Simulation summary

According to DFT-PBEsol, coloradoite (HgTe) has a volume per atom of 34.5 Å3/atom. Experimentally, HgTe (F-43m) has a volume of 33.85 Å³/atom (diffraction).

According to DFT (r2SCAN), Al1 O6 Sr2 Ta1 [P4/mmm] (at 6 GPa) has a volume per atom of 11.7 Å3/atom.

According to DFT-PBEsol, NaTl-type LiAl (-0.75% biaxial strain in the (001) plane) has a volume per atom of 15.7 Å3/atom.

At the DFT-PBEsol level, O2 Sc1 Ta1 [Pnnm] (+1% biaxial strain in the (100) plane) shows a volume per atom of 10.8 Å3/atom.

According to DFT-PBE, Pr1 Zn5 [P6/mmm] has a volume per atom of 18.1 Å3/atom.

According to PET-OMAD-S (machine-learned potential), Ca4 O1 P2 [I4/mmm] has a volume per atom of 21.1 Å3/atom.

According to PET-MAD-S 1.6 (machine-learned potential), ordered Ga<sub>0.25</sub>Al<sub>0.75</sub>P<sub>0.25</sub>As<sub>0.75</sub> [Cm] (-0.8% uniaxial strain along [010]) has a volume per atom of 22.2 Å3/atom.

At the rigid-ion Morse (force field) level, ordered Mg<sub>0.75</sub>Zn<sub>0.25</sub>O [C2/m] (C2/m order with 42% unlike pairs) shows a volume per atom of 9.4 Å3/atom.

According to MACE-MPA-0 (machine-learned potential), ordered K<sub>0.5</sub>Li<sub>0.5</sub>NbS<sub>3</sub> [R32] has a volume per atom of 21.6 Å3/atom.

At the DFT-PBE level, SiO2 [P6222] (+2% biaxial strain in the (10-10) plane) shows a volume per atom of 14.2 Å3/atom. When unstrained SiO2 (P6222) is measured, the volume is 13.23 Å³/atom (diffraction).

According to DFT-PBEsol, MnNi4Co5 [P3m1] (+3% uniaxial strain along [1-100]) has a volume per atom of 10.5 Å3/atom.

At the DFT-PBEsol level, O3 Sn1 Zr1 [R3m] shows a volume per atom of 14.5 Å3/atom.